## magnesium lead tin telluride (MgPbSn2Te4) (P2/m), +4.5% (001) biaxial strain
PET-MAD-S 1.6 (machine-learned potential) results
cell volume per atom: 33 Å³/atom

## ordered Sn$_{0.5}$Ge$_{0.5}$O$_2$ (Pmmm)
DFT-PBEsol results
cell volume per atom: 11 Å³/atom

## YTiCu2 (P4/mmm)
HSE12s results
remark: doubtful
cell volume per atom: 18 Å³/atom

## SnInZn$_6$ (P$\bar{6}$m2)
DFT-PBEsol results
cell volume per atom: 17 Å³/atom

## Mo$_2$PtSnS$_8$ (P$\bar{6}$m2)
HSE06+D3(BJ) results
cell volume per atom: 18 Å³/atom

## YScIn2N4 (P2/m)
vdW-DF-C09 results
cell volume per atom: 13 Å³/atom

## ZrPtSe2Te2 (P3m1), +0.75% uniaxial strain along [11-20]
rVV10 results
cell volume per atom: 27 Å³/atom

## HgCaBr$_2$ (R$\bar{3}$m)
DFT (r2SCAN) results
cell volume per atom: 37 Å³/atom

## NaGaO2 (I-42d), -3% biaxial strain in the (100) plane
DFT (r2SCAN) results
cell volume per atom: 12 Å³/atom
lab value: unstrained NaGaO2 (Pna21): volume 13.12 Å³/atom (diffraction)

## GaIn$_3$As$_2$Sb$_2$ (C2/m)
DFT (LDA) results
cell volume per atom: 23 Å³/atom

## Zn2InPN4 (I-4)
optB86b-vdW+U results
cell volume per atom: 11 Å³/atom

## Cd$_2$ZnMgS$_2$Se$_2$ (Pm)
hybrid DFT (HSE06) results
cell volume per atom: 25 Å³/atom

## AlInPSb (Pmm2)
DFT-PBEsol results
cell volume per atom: 27 Å³/atom

## NiPtZr$_4$ (P4/mmm)
EAM (force field) results
cell volume per atom: 20 Å³/atom

## ferric niobate (FeNbO$_4$) (Cmmm)
DFT-PBEsol results
remark: not the ground state
cell volume per atom: 11 Å³/atom
lab value: FeNbO4 (P2/c): volume 10.82 Å³/atom (diffraction)

## InAlGa2P3As (Pm)
GFN1-xTB (tight binding) results
cell volume per atom: 23 Å³/atom